Calculated properties

Task: estimate the DFT (PBEsol) result for TaNbO5 (space group P2/m) (-1.2% biaxial strain in the (001) plane).
Answer: energy relative to the unstrained cell 1.370 meV/atom and mean in-plane stress, positive in tension -0.761 GPa

Q: What does rev-vdW-DF2 give for FeCo<sub>3</sub> (space group P4/mmm, tetragonal) (+1% (001) biaxial strain)?
A: The density of states within about 0.2 eV of the Fermi level is 1.115 states/eV per atom, the mean Fermi velocity is 3.145 10⁵ m/s, the spin polarisation near the Fermi level is -57.87 % and the largest spin moment on one atom is 2.405 μB.

Q: What does DFT (PBEsol) give for Sn<sub>2</sub>Cu<sub>5</sub>Te<sub>7</sub> (space group C2, monoclinic)?
A: The density of states within about 0.4 eV of the Fermi level is 0.271 states/eV per atom.

Task: estimate the DFT (PBEsol) result for CsSrF<sub>3</sub> (cesium strontium fluoride) (space group R-3c, rhombohedral).
Answer: formation energy -3.47 eV/atom

As measured, Tb3Co3Ga (Cmcm) has a = 4.109, b = 10.07, c = 13.07 Å (on the paper's own axes).
Q: What does DFT (PBE) give for Tb<sub>3</sub>Co<sub>3</sub>Ga (space group Cmcm, orthorhombic)?
A: The lattice constant a is 4.125 Å, the lattice constant b is 9.946 Å and the lattice constant c is 12.93 Å.

Task: estimate the r²SCAN+rVV10 result for Bi<sub>2</sub>Zn (space group I4/mmm, tetragonal) (remark: doubtful).
Answer: mean Fermi velocity 11.59 10⁵ m/s

Task: estimate the DFT (PBE) result for BeZnO<sub>2</sub> (space group I-42d, tetragonal).
Answer: formation energy -2.05 eV/atom

Task: estimate the DFT (PBEsol) result for AuCuAl<sub>4</sub> (space group Cccm, orthorhombic) (uniaxially strained by +1.2% along [100]).
Answer: density of states within about 0.4 eV of the Fermi level 0.355 states/eV per atom, energy relative to the unstrained cell 0.912 meV/atom and uniaxial stress, positive in tension 1.066 GPa

Q: What does rigid-ion Morse (force field) give for MgCoO<sub>2</sub> (space group Pmn2<sub>1</sub>, orthorhombic) (remark: not the ground state)?
A: The lowest optical phonon at the zone centre (negative if imaginary) is 106.2 cm⁻¹.

Q: What does PET-OMAD-S (machine-learned potential) give for Ga<sub>4</sub>P<sub>2</sub>AsSb (space group Cm, monoclinic)?
A: The bulk modulus is 66 GPa.

Q: What does DFT-LDA give for Ge3Si (space group P3m1) (-0.75% biaxial strain in the (0001) plane) (remark: without LO-TO splitting)?
A: The highest zone-center phonon is 410 cm-1.

Q: What does LAK give for α-quartz silica (space group P3<sub>2</sub>21, trigonal) (remark: doubtful: it includes the strain energy of another functional's geometry)?
A: The energy relative to the Ima2 structure is -30.21 meV/atom.